{"compound": "GaAs", "measured": "volume = 22.59 Å³/atom (diffraction)", "method": "r²SCAN", "volume [Å^3/atom]": 23}
{"compound": "YNbO4", "space_group": "P2/c", "method": "PBE", "remark": "doubtful: it includes the strain energy of another functional's geometry", "formation energy [eV atom⁻¹]": -3.2}